With r2SCAN, we obtain for the (11-20) surface of GaAlPAs in P3m1 (3.9 Å film) a surface energy of 0.7 J/m².
Experimentally, Nb2O5 (phase not stated) has a formation enthalpy of -1905 kJ/mol (298 K). Calculations on Nb$_2$O$_5$ in Cm with r2SCAN+D3(BJ)-ATM (remark: doubtful: it includes the strain energy of another functional's geometry) yield a formation energy of -2.8 eV per atom.
With PBE, we obtain for As substituting for Si (site 5 of 5) in Ti8Si7Ge in P2/m (1 in 14) a density of states within about 0.4 eV of the Fermi level of 0.590 states/eV per atom.
Calculations on Ti$_4$Fe$_3$Co in Im-3m with EAM (force field) yield a bulk modulus of 139 GPa.
When the (110) surface of ZnSe (F-43m) is measured, the electron affinity is 4.12 eV ((110) face, photoemission ionisation energy minus band gap). With MS2, we obtain for the (110) surface of zinc-blende ZnSe in F-43m (17.9 Å film) an electron affinity of 3.8 eV.
In the lab, Au (Fm-3m) shows a shear modulus of 28.5 GPa (polycrystal, hard drawn), a Young's modulus of 77 GPa (293 K), a C11 of 187 GPa (fcc, single crystal), a C12 of 159 GPa (fcc) and a C44 of 42.4 GPa (single crystal, 300 K). With EAM (force field), we obtain for Au in Fm-3m a shear modulus (Hill average) of 27.53 GPa, a Young's modulus (Hill average) of 78.30 GPa, an elastic constant C11 of 186.5 GPa, an elastic constant C12 of 157.5 GPa and an elastic constant C44 of 42.21 GPa.
When Al2Cu (I4/mcm) is measured, the volume is 14.96 Å³/atom (diffraction). With PBEsol, we obtain for Al2Cu in Cmcm a volume of 14 Å³ per atom.
With PBEsol, we obtain for the RhCo (11-20) surface in P-6m2 (7.9 Å thick film) a spin polarisation near the Fermi level of -23.68 % and a largest spin moment on one atom of 2.015 μB.
Calculations on V$_5$B$_2$Pb in I4/mcm with PBEsol yield a density of states within about 0.4 eV of the Fermi level of 0.642 states/eV per atom.
Experimentally, bulk PbSe0.5Te0.5 (alloy, Fm-3m) has a band gap of 0.3 eV (300 K, optical gap). Calculations on the (11-20) surface of Pb2SeTe in R-3m (4.4 Å film) with LDA yield a calculated smallest direct gap of 1.233 eV.
With HSE06@PBE, we obtain for the InGaAlN$_3$ (001) surface in P2$_1$ (9.8 Å thick film) a calculated band gap of 2.8 eV.
Calculations on ZnScAlO4 in Imma with r2SCAN yield a volume of 11 Å³ per atom.